First-principles data

GFN1-xTB (tight binding) predicts that Ga2Al2NP3 in Cm (+1% biaxial strain in the (100) plane) has a volume of 19.7 Å³ per atom.

r2SCAN meta-GGA gives tetragonal CuMnZr<sub>2</sub> in P4/mmm (P4/mmm configuration, 33% heteroatomic pairs) a volume of 16.7 Å³ per atom.

Measurements on unstrained Sc2Te3 (Fddd) find a volume of 29.41 Å³/atom (298 K, diffraction). HSE06 hybrid DFT gives orthorhombic Sc<sub>2</sub>Te<sub>3</sub> in Fddd ((100)-plane biaxial strain: +1.5%) a volume of 30.7 Å³ per atom.

When B2Ba2MgO6 (R-3m) is measured, the volume is 12.38 Å³/atom (diffraction). MACE-MPA-0+D3(BJ) (machine-learned potential) predicts that rhombohedral B<sub>2</sub>Ba<sub>2</sub>MgO<sub>6</sub> in R-3m has a volume of 12.7 Å³ per atom.

rev-vdW-DF2 predicts that trigonal Sn<sub>3</sub>Ta<sub>2</sub>Te<sub>10</sub> in P-3m1 has a volume of 30.3 Å³ per atom.

PET-OMat-S (machine-learned potential) predicts that orthorhombic MgO<sub>5</sub>V<sub>2</sub> in Cmcm (ε_[001] = +1.2%, uniaxial) has a volume of 13.3 Å³ per atom.

PET-MAD-S 1.6 (machine-learned potential) gives orthorhombic PdSSi in Pca2<sub>1</sub> a volume of 16.6 Å³ per atom.

SOGGA gives Nb2TaV2Al in C2/m a volume of 15.7 Å³ per atom.